[DFT (r2SCAN)] monoclinic La3Pt2Si4 (C2/m, No. 12): interband ε2 (0.5 eV) = 58, interband ε2 (0.75 eV) = 38, interband ε2 (1 eV) = 25, interband ε2 (1.25 eV) = 23, interband ε2 (1.5 eV) = 16, interband ε2 (2 eV) = 11
[DFT (r2SCAN)] LaNiRh2B (P4/mmm): volume = 14.8 Å³/atom
[r2SCAN+rVV10] monoclinic silver copper selenide (Cm, No. 8): volume = 20.1 Å³/atom [measured: AgCuSe (Pmmn): volume 17.57 Å³/atom (diffraction)]
[DFT (r2SCAN)] tetragonal La3Fe2P2N3 (I4/mmm, No. 139): nearest neighbours (P–N) = 1.72 Å, nearest neighbours (Fe–P) = 2.21 Å, nearest neighbours (La–N) = 2.49 Å
[DFT (r2SCAN)] cubic TiTaMoCo (F-43m, No. 216): states at the Fermi level = 0.36 per eV per atom
[r2SCAN+U+rVV10] monoclinic MnGa2I6Cl2 (C2/m, No. 12): Neel temperature = 1.2 K, mean field temperature = 1.9 K, Curie Weiss temperature = -1.9 K, magnon bandwidth = 0.20 meV, fastest magnon speed = 0.15 km/s, slowest magnon speed = 0.09 km/s
[DFT (r2SCAN)] cubic In7GeIrO8 (F-43m, No. 216): electrons per atom (filled shells, Ge 4p) = 1.0, band centre from the valence band top (filled shells, Ge 4p) = -5.19 eV, electrons per atom (filled shells, Ir 5d) = 8.2, band centre from the valence band top (filled shells, Ir 5d) = -1.22 eV, electrons per atom (filled shells, O 2p) = 4.9, band centre from the valence band top (filled shells, O 2p) = -3.80 eV
[DFT (r2SCAN)] HfRhAu2 (P4/nmm): bulk modulus = 178 GPa
[DFT (r2SCAN)] La4GaAl (C2/m): log moment slope with log volume = 1.83, hydrostatic bulk modulus = 32.5 GPa
[r2SCAN+rVV10] tetragonal Rb2ZnSiTe4 (I-42m, No. 121): calculated least direct gap with spin-orbit coupling = 1.53 eV
[r2SCAN+rVV10] monoclinic La5Zr2S12 (C2/m, No. 12): states at the Fermi level = 0.66 per eV per atom
[DFT (r2SCAN)] monoclinic Sr2Pt5B4 (C2/m, No. 12): mean Bader charge (Sr) = 1.46 e, mean Bader charge (Pt) = -0.56 e, mean Bader charge (B) = -0.03 e
[DFT (r2SCAN)] tetragonal La2Au4Zn3Al (P-4m2, No. 115): interband ε2 (0.5 eV) = 103, interband ε2 (0.75 eV) = 66, interband ε2 (1 eV) = 43, interband ε2 (1.25 eV) = 25, interband ε2 (1.5 eV) = 22, interband ε2 (2 eV) = 13
[DFT (r2SCAN)] ThCr2Si2-type ScCo2Si2: quadrupole coupling size (Co) = 16.8 MHz, highest NQR line (Co) = 3.60 MHz, field gradient Vzz (Si) = 1.06 ×10²¹ V/m², field gradient's asymmetry (Si) = 0.00
[DFT (r2SCAN)] hexagonal Zr6CuAl2 (P-62m, No. 189): width of hyperbolic range = 0.00 eV, mean interband ε2 from 800 to 2500 nm = 26
[r2SCAN+U] monoclinic Ca2Ta2VO8 (C2/c, No. 15): electron mass (at 14° from c) = 2.6 m_e, electron mass (at 14° from the normal to the bc plane) = 7.6 m_e, electron mass (along b) = 20 m_e
[DFT (r2SCAN)] MgTiCo2 (P4/mmm): quadrupole coupling size (Ti) = 17.1 MHz, highest NQR line (Ti) = 3.66 MHz, field gradient Vzz (Co) = -0.92 ×10²¹ V/m², field gradient's asymmetry (Co) = 0.00, quadrupole coupling size (Co) = 9.37 MHz, highest NQR line (Co) = 2.01 MHz
[r2SCAN+rVV10] triclinic TlHS4 (P-1, No. 2): energy above hull = 49 meV/atom, cohesive energy = 2.94 eV/atom, density = 3.84 g/cm³, formation energy with spin-orbit coupling = -0.085 eV/atom
[DFT (r2SCAN)] orthorhombic Nb6Si5 (Ibam, No. 72): electrons per atom (filled shells, Nb 4d) = 4.4, band centre from the Fermi level (filled shells, Nb 4d) = -2.75 eV, electrons per atom (filled shells, Si 3p) = 2.7, band centre from the Fermi level (filled shells, Si 3p) = -3.80 eV
[DFT (r2SCAN)] trigonal MgPtIrO6 (P-31c, No. 163): formation energy = -1.15 eV/atom
[DFT (r2SCAN)] trigonal K2LiIrH6 (P-3m1, No. 164): electron density of states mass = 1.9 m_e, effective density of conduction states at 300 K = 6.6e+19 per cm³, distance to the next conduction band = 0.65 eV, hole mass = 39 m_e, hole density of states mass = 41 m_e, effective density of valence states at 300 K = 6.7e+21 per cm³
[DFT (r2SCAN)] tetragonal SrMg2ZnSn (I4mm, No. 107): quadrupole coupling size (Mg) = 2.50 MHz, highest NQR line (Mg) = 0.666 MHz, field gradient Vzz (Zn) = -3.20 ×10²¹ V/m², field gradient's asymmetry (Zn) = 0.00, quadrupole coupling size (Zn) = 9.44 MHz, highest NQR line (Zn) = 2.83 MHz
[DFT (r2SCAN)] cubic ZnMn2S4 (Fd-3m, No. 227): bulk modulus = 83 GPa
[DFT (r2SCAN)] orthorhombic La2Pt2Ge (Immm, No. 71): colour CIELAB (L*) = 77, colour CIELAB (a*) = 0.00, colour CIELAB (b*) = 6, colour CIELAB (C*) = 6
[DFT (r2SCAN)] cubic Li13P4N10Br3 (Fm-3m, No. 225): volume = 11.4 Å³/atom [measured: volume 11.70 Å³/atom (298 K, diffraction)]
[DFT (r2SCAN)] orthorhombic Ca2LaPd (Pnma, No. 62): states at the Fermi level per eV per atom of its element (Ca 3d) = 0.51, states at the Fermi level per eV per atom of its element (La 5d) = 1.79, states at the Fermi level per eV per atom of its element (La 4f) = 0.098, states at the Fermi level per eV per atom of its element (Pd 4d) = 0.11
[DFT (r2SCAN)] W2MoAl (Ama2): plasma frequency = 4.43 eV, rms Fermi velocity = 5.13 ×10⁵ m/s, resistivity times mean free path = 13.4 ×10⁻¹⁶ Ω m², lowest plasma frequency = 4.20 eV, highest plasma frequency = 4.54 eV, resistivity times mean free path along best axis = 12.8 ×10⁻¹⁶ Ω m²
[DFT (r2SCAN)] orthorhombic PuNiIr (Imma, No. 74): magnetic moment = 1.63 μB/atom
[DFT (r2SCAN)] monoclinic Fe3Ni6Ir (P21/m, No. 11): mean Bader charge (Fe) = 0.46 e, mean Bader charge (Ni) = -0.14 e, mean Bader charge (Ir) = -0.55 e
[DFT (r2SCAN)] Ti4CrTc5 (P4/mmm): interband ε2 (3 eV) = 29, interband ε2 (5 eV) = 14
[DFT (r2SCAN)] ScNiIrZn (Pmmm): mean Bader charge (Sc) = 1.57 e, mean Bader charge (Ni) = -0.42 e, mean Bader charge (Ir) = -1.30 e, mean Bader charge (Zn) = 0.16 e
[DFT (r2SCAN)] Ba5Pd2Sb (I4/mcm): states at the Fermi level per eV per atom of its element (Ba 5d) = 0.86, states at the Fermi level per eV per atom of its element (Pd 4d) = 0.12, states at the Fermi level per eV per atom of its element (Sb 5s) = 0.026, states at the Fermi level per eV per atom of its element (Sb 5p) = 0.28